Calculated properties

When LaAgGeTe3 (P2_1/m) is calculated with r2SCAN and r2SCAN+rVV10, the static permittivity is 36.7.
We ran r2SCAN and r2SCAN+rVV10 on C4H8BNaO4 (C2/c) and found that its static permittivity is 3.3.
We ran r²SCAN on Sr2OsH6 (Fm-3m) and found that its static permittivity is 9.6.
We ran r2SCAN and r2SCAN+rVV10 on Ta2O5 (C2/m) and found that its static permittivity is 43.7. As measured, Ta2O5 (β) has a static permittivity of 24 (292 K, at 1 kHz).
We ran r2SCAN and r2SCAN+rVV10 on rhombohedral BN and found that its static permittivity is 5.2. Experiment gives BN (phase not stated) a static permittivity of 7.1.
We ran r2SCAN and r2SCAN+rVV10 on Sr3Si2P4 (C2/c) and found that its static permittivity is 14.1.
We ran r²SCAN on KSbF4 (Pmmn) and found that its static permittivity is 9.0.
When LiSiBO4 (I-4) is calculated with r²SCAN, the static permittivity is 5.9.
We ran r2SCAN and r2SCAN+rVV10 on KAuS (Cmcm) and found that its static permittivity is 8.2.
We ran r²SCAN on lead-tin yellow type I (Pb2SnO4) (P4_2/mbc) and found that its static permittivity is 12.8.
When Ca2AlNbO6 (P21/c) is calculated with r²SCAN, the static permittivity is 23.5. Experiment gives it a static permittivity of 30 (dielectric resonator).
When MnAlO3 (P-1) is calculated with r2SCAN+U and HSE06, the static permittivity is 12.1.
We ran r²SCAN on Sr3Mg2Cu2P4 (P-3m1) and found that its static permittivity is 15.2.
When MgTa2S4 (Imm2) is calculated with r²SCAN, the static permittivity is 14.1.
When SrAgZnF6 (C2/c) is calculated with r2SCAN and HSE06, the static permittivity is 9.4.
We ran r²SCAN on InAlN2 (Pna2_1) and found that its static permittivity is 10.2.